Simulation summary

Crystal	Symmetry	Case	lab value	Theory	Remark	Result
CdZnO2	P-4m2	Hg substituting for Zn, 1 in 8	-	PBEsol+D3(BJ)	doubtful: it includes the strain energy of another functional's geometry	substitution energy 2.49 eV
RhGe4 (10-10) surface	P3121	3.6 Å film	-	DFT-PBEsol	-	surface energy 1.09 J/m²
hexagonal GaTe	-	Co substitutional on Te, 1 in 16	GaTe (P63/mmc): smallest direct gap = 1.45 eV (film, optical transmission)	B3LYP	-	calculated widest gap in the density of states around EF 0.587 eV; calculated gap between the highest occupied and lowest unoccupied levels 0.587 eV; total spin magnetic moment of the cell 1 Bohr magnetons; maximum spin magnetic moment on a single atom 1.873 Bohr magnetons
CaHgBr2	R-3m	(11-20) surface, 6.2 Å film	-	DFT (LDA)	-	ionization energy 5.26 eV
Sb2TeSe2	C2/m	-	Sb2TeSe2 (R3m): volume = 28.79 Å³/atom (diffraction)	BEEF-vdW	-	volume per atom 31.5 Å^3/atom
ScRu2CoGa4 (11-20) surface	R-3m	10.6 Å film	-	HSEsol	doubtful: it includes the strain energy of another functional's geometry	surface energy 1.83 J/m²
BaAgZn2 (11-20) surface	R3m	9.0 Å film	-	DFT (r2SCAN)	-	DOS within ~0.2 eV of EF 0.743 states/eV per atom
Ba2LaRuO6	R-3	Zn substitutional on Ru, 1 in 4	-	DFT (r2SCAN)	not the ground state	substitution energy 3.98 eV
SrPb2Te2Se	C2	-	-	DFT (r2SCAN)	-	me* 0.21 m_0
half-Heusler TiPtGe	F-43m	-	-	hybrid DFT (HSE06)	-	calculated widest gap in the density of states around EF 1.654 eV; calculated gap between the highest occupied and lowest unoccupied levels 1.654 eV
BaPdZn2 (001) surface	Cmcm	15.1 Å film	-	DFT (LDA)	-	DOS within ~0.2 eV of EF 0.523 states/eV per atom
Ga8Al3	C2/m	(100) surface, 8.5 Å film	-	hybrid DFT (HSE06)	doubtful: it includes the strain energy of another functional's geometry	surface energy 0.57 J/m²
Co4Ni (010) surface	Immm	5.2 Å film	-	HSE12s	doubtful: the cells may be in different spin or electronic states, so their differences needn't come from the stated change	DOS within ~0.2 eV of EF 0.168 states/eV per atom; electron spin polarization in an energy window around EF 33.00 %; maximum spin magnetic moment on a single atom 2.487 Bohr magnetons
PdPtGe (100) surface	P4/nmm	3.8 Å film	-	MS-B86bl	doubtful: it includes the strain energy of another functional's geometry	surface energy 1.29 J/m²
GaAl2PAs2	P3m1	S substitutional on P (next to 1 Al and 3 Ga), 1 in 8	-	DFT (r2SCAN)	-	calculated gap between the highest occupied and lowest unoccupied levels 0.000 eV
Co2FeAl	I4/mmm	-	Co2FeAl (Fm-3m): saturation moment per atom = 1.32 μB (low temperature compared to Tc, SQUID magnetometry)	vdW-DF-cx	-	net magnetic moment μ 1.24 μB/atom
ScSbTe3	Pnma	-	-	DFT-PBEsol	-	S-wave velocity of the polycrystalline material 1.554 km/s; ΘD (elastic) 164.5 K
SrPdP (11-20) surface	P63/mmc	10.2 Å film	-	BLYP	-	DOS within ~0.2 eV of EF 0.722 states/eV per atom
CaYPd4In2	P-6m2	Ba substitutional on Ca, 1 in 4	-	DFT-PBEsol	-	substitution energy 0.74 eV
Hf3Rh2NiInAl2	Cm	neutral Hf-on-Al antisite defect, 27-atom cell, from the pure elements	-	DFT (r2SCAN)	-	defect formation enthalpy ΔHf 1.25 eV
Ru3Co3Ge2Si4	Amm2	-	-	optB88-vdW	-	DOS within ~0.4 eV of EF 0.555 states/eV per atom; electron spin polarization in an energy window around EF 1.97 %; maximum spin magnetic moment on a single atom 0.730 Bohr magnetons
Ga4Al3As6Sb	R3m	-	-	DFT (r2SCAN)	-	a-axis lattice constant 4.059 Å; lattice constant c 69.65 Å
SnW2MoS8	Pmm2	Ta substitutional on W (site 1 of 2), 1 in 4	-	rVV10	-	substitution energy -1.18 eV
FeGa3	P42/mnm	Pb substituting for Ga (2-fold site), 8.33% Pb	-	PBEsol+DMFT	-	largest screened d-shell local moment in the paramagnetic phase 0.311 Bohr magnetons; largest equal-time local magnetic moment of any d shell 1.677 Bohr magnetons